With r2SCAN meta-GGA, we obtain for TaNbRu5Co (Immm) an electronic DOS in a window of about ±0.4 eV centered on the Fermi energy of 1.062 states/eV per atom.
With r2SCAN+SOC, we obtain for the (1 0 0) facet of ThSbTe (P4/nmm) (slab thickness = 6.6 Å) a work function of 3.67 eV.
Calculations on the (100) surface of Ta3WN4 (Imm2) (5.8 Å film) with r2SCAN meta-GGA yield a nearest-neighbor distance averaged over all atoms of 2.097 Å, a z_max − z_min of the slab's atomic positions of 4.237 Å and a separation of the closest pair of atoms of 2.035 Å.
With PET-MAD-S 1.6+D3(BJ) (machine-learned potential), we obtain for HfZrTiS6 (R3) a second-order elastic constant C44 of 10.48 GPa and a ν_VRH of 0.234.
With PET-OMat-S (machine-learned potential), we obtain for neutral interstitial carbon in Nb5C2N3 (Cm) (supercell size: 30 atoms, reference: pure elements) an energy of formation of 2.95 eV.
With r2SCAN meta-GGA, we obtain for the (1 1 0) facet of ZnCdO2 (P4/mmm) (slab thickness = 6.8 Å) a specific surface energy of 0.61 J/m².
With DFT (PBE), we obtain for Ta2NbSi6 (C222) a mean nearest-neighbour (NN) distance of niobium for a coordination number of 10 of 2.713 Å.
Calculations on a 2D sheet of WMoS4 with DFT (PBE) yield a valence band maximum below the vacuum level of 5.84 eV.
Calculations on K4AgAuSbAs (Cm) with DFT (PBEsol) yield an E_f of -0.43 eV per atom.
With WC, we obtain for a 2D sheet of Al6Te3SeS2 (remark: doubtful: the cell and its end members may not have kept one structure) a ΔE_mix vs. isostructural 2D Al2TeSe and 2D Al2TeS of -2.085 meV per atom.
Calculations on HfSi2N4 (I-42d) with DFT (PBE) (remark: doubtful: it includes the strain energy of another functional's geometry) yield an E_f of -1.05 eV per atom.
Calculations on iron replacing ruthenium in RuCo3GeSi3 (R3) (substituted fraction x = 1/4) with DFT (PBE) yield an a-axis length of 6.402 Å, a c-axis lattice parameter of 7.973 Å, an average nearest-neighbor distance at the 13-coordinate dopant site of 2.580 Å and a volumetric strain based on volume per atom of -1.231 %.
With PBE0@PBE, we obtain for the (1 0 0) facet of GaAlAs2 (C2) (slab thickness = 14.2 Å) a calculated bandgap energy of 2.14 eV.
Measurements on Ba2GeSe2Te2 (P21/m) find a volume of 33.13 Å³/atom (diffraction). Calculations on Ba2GeSe2Te2 (P21/m) with MACE-MPA-0 (machine-learned potential) yield a cell volume per atom of 35.2 Å³/atom.
Calculations on the (1 0 0) facet of RhCuF8 (Imm2) (slab thickness = 9.3 Å) with DFT-LDA (remark: doubtful) yield a specific surface energy of 1.04 J/m².
Calculations on the (1 0 0) facet of ε-Cu3Sn (Pmmn) (slab thickness = 8.5 Å) with DFT (PBEsol) yield a work function of 4.69 eV.
Calculations on NbSnS3Se (Cm) with rVV10 yield an electronic DOS in a window of about ±0.4 eV centered on the Fermi energy of 0.229 states/eV per atom.
Calculations on the (0 1 0) facet of VWCo2Si2 (Pmc21) (slab thickness = 20.4 Å) with r2SCAN meta-GGA yield an electronic DOS in a window of about ±0.2 eV centered on the Fermi energy of 0.783 states/eV per atom.
Calculations on Sb substituting for Mg (site 3 of 3) in Mg6ZnO7 (C2/m) (1 in 18) with mBJ yield a cell spin magnetic moment of 1 μ_B and a highest spin magnetic moment among all atomic sites of 0.257 μ_B.
Calculations on In2AlGa2As4Sb (Cm) with r2SCAN meta-GGA yield a directionally averaged hole effective mass (harmonic mean) of 0.103 m0 and a ΔH_mix relative to In2Ga3As4Sb (Cm) and In2Al3As4Sb (Cm) of 0.216 meV per atom.
Calculations on Zr2NiZnAl2 (C2/m) with DFT (PBEsol) yield a cell volume per atom of 16.4 Å³/atom.
Calculations on the (001) surface of Ag4WO4 (I4/mmm) (4.8 Å film) with revTPSS yield a valence band maximum below the vacuum level of 5.15 eV.
With DFT (PBE), we obtain for RbKLa2Te4 (C2/m) a bulk modulus of 24 GPa.
With DFT (PBEsol), we obtain for neutral interstitial tin in SnSi2Ge3 (P3m1) (supercell size: 24 atoms, reference: pure elements) an energy of formation of 2.63 eV.
With r2SCAN meta-GGA, we obtain for the neutral zirconium vacancy in Zr2AlC MAX phase (supercell size: 32 atoms, reference: pure elements) an energy of formation of 5.83 eV.
With DFT (PBE), we obtain for a (010) thin film of nickel germanide (around 10 Å in thickness) an electronic DOS in a window of about ±0.2 eV centered on the Fermi energy of 0.414 states/eV per atom.
With DFT-LDA, we obtain for the (10-10) facet of MgAg (R-3m) (slab thickness = 3.4 Å) a specific surface energy of 0.98 J/m².
With BLYP, we obtain for the (100) surface of VCoSi (Pnma) (5.9 Å film) a calculated bandgap energy of 0.00 eV.
Calculations on the (0 0 1) facet of Ti2Pd3 (Cmcm) (slab thickness = 9.3 Å) with DFT (PBE) yield an electronic DOS in a window of about ±0.2 eV centered on the Fermi energy of 0.983 states/eV per atom.
With PBE+D3(BJ), we obtain for a 2D sheet of antimony telluride a CBM depth below vacuum of 4.14 eV.
With DFT-LDA, we obtain for a 2D sheet of α-mercuric iodide (layer count 5) a CBM depth below vacuum of 5.02 eV.
Calculations on neutral zinc on the cadmium site (site 1 of 3) in Cd3ZnS2Se2 (R3m) (32-atom supercell) with DFT (PBEsol) yield an average outward displacement of the defect's nearest neighbors of -0.146 Å and a maximum host-atom displacement of 0.150 Å.